C6H6BrNO2 (P21/c): calculated and measured properties

### Volume
| source | value | notes |
|---|---|---|
| r2SCAN+rVV10 | 10.61 Å³/atom | calculated |
| lab | 11.33 Å³/atom | 293 K, diffraction |